[r2SCAN] SnInAgTe4 in I-4: calculated Eg (direct) = 0.964 eV
[MN12-SX] Sr4Sb2O in I4mm, -1% uniaxial strain along [001]: calculated Eg (direct) = 1.739 eV
[r2SCAN] SnCaF6 in P312, under 4 GPa: calculated Eg (direct) = 6.716 eV
[rVV10] BeS in P-3m1, constrained to the BeSe lattice: calculated Eg (direct) = 4.352 eV
[HSE06+D3(BJ)] ZnYAsS in R-3m, constrained to the YZnPS lattice: calculated Eg (direct) = 1.894 eV
[HSE12+SOC] SrLaAgSe3 in Cmcm: calculated Eg (direct) = 2.782 eV
[revM11] Pb2Cd2STe3 in P3m1, constrained to the Cd2Hg2STe3 lattice: calculated Eg (direct) = 5.598 eV
[HSE06] alpha-BaZrP2O8 in C2/m: calculated Eg (direct) = 6.171 eV
[mTASK] InAuS2 in R-3m, +2% strain along [0001], no Poisson relaxation: calculated Eg (direct) = 1.950 eV
[rev-vdW-DF2] SO2 in Aea2: calculated Eg (direct) = 3.154 eV
[HSE06] LuBa2PO6 in Fm-3m: calculated Eg (direct) = 6.285 eV
[DD-RSH-CAM] chalcopyrite ZnGeP2 in I-42d, -1.5% biaxial strain in the (001) plane, other dimensions held: calculated Eg (direct) = 2.051 eV; vs experimental value: unstrained ZnGeP2 (I-42d): smallest direct gap 2.39 eV (300 K, reflectance spectra)
[DD-RSH-CAM] GaK2H5 in P4/mmm: calculated Eg (direct) = 3.902 eV
[SCAN] zinc-blende MgTe, +6.75% shear deformation between [001] and [110]: calculated Eg (direct) = 2.789 eV; vs experimental value: unstrained MgTe (F-43m): band gap 3.5 eV (quoted in the Experimental column of Table 1)
[BEEF-vdW] MoWS4 in P-6m2: calculated Eg (direct) = 1.406 eV; vs experimental value: MoWS4 (alloy, P63/mmc): smallest direct gap 1.92 eV (80 K, reflectance)
[PBEsol] LaCuS2 in Pmma (remark: doubtful: the gap is so narrow that the bands may be crossed or inverted): calculated Eg (direct) = 0.373 eV
[r2SCAN+rVV10] CaMg5Se6 in C2/m: calculated Eg (direct) = 3.217 eV
[HSE06] HgF2 in Pnma, +2% uniaxial strain along [100]: calculated Eg (direct) = 2.678 eV, E_strain = 1.381 meV/atom, applied uniaxial stress (σ > 0 for tension) = 1.559 GPa
[LDA] PdNaCsH2 in I4mm, +0.75% equibiaxial strain in (001): calculated Eg (direct) = 0.871 eV
[B1WC] 4H-SiC in P63mc: calculated Eg (direct) = 4.419 eV; vs experimental value: SiC (cubic, F-43m): smallest direct gap 6.0 eV (300 K)
[mBEEF] In3AlN4 in P-43m: calculated Eg (direct) = 0.887 eV
[r2SCAN+D4] AlInPAs in P3m1, +3% shear deformation between [1-100] and [0001]: calculated Eg (direct) = 1.373 eV
[HSE06] Heusler SnRu2Zr, +0.5% equibiaxial strain in (001) (remark: doubtful): calculated Eg (direct) = 0.475 eV
[GW (G0W0@HSE06)] TlRb2I3 in Immm, +1.5% equibiaxial strain in (001): calculated Eg (direct) = 5.556 eV
[r2SCAN] AgCNTe in Pnnm: calculated Eg (direct) = 2.003 eV
[r2SCAN+D3(BJ)] MgCdZn2O4 in R3m: calculated Eg (direct) = 0.798 eV
[SOGGA] CdAg2SiSe3Te in Cm, -1.5% equibiaxial strain in (100): calculated Eg (direct) = 0.302 eV
[HSEsol] PbCsCO3F in P-6m2: calculated Eg (direct) = 4.935 eV
[r2SCANh] ZnSrO2 in Cmcm: calculated Eg (direct) = 3.565 eV; vs experimental value: ZnSrO2 (Pnma): band gap 3.95 eV (nanostructure, optical absorption edge)
[LDA] AlB2N3 in I-4m2, under 4.5 GPa: calculated Eg (direct) = 3.575 eV
[LDA] GeSiO4 in Cmmm, -1% equibiaxial strain in (001): calculated Eg (direct) = 3.258 eV
[LAK] Zn5Se2Te3 in R3m: calculated Eg (direct) = 1.349 eV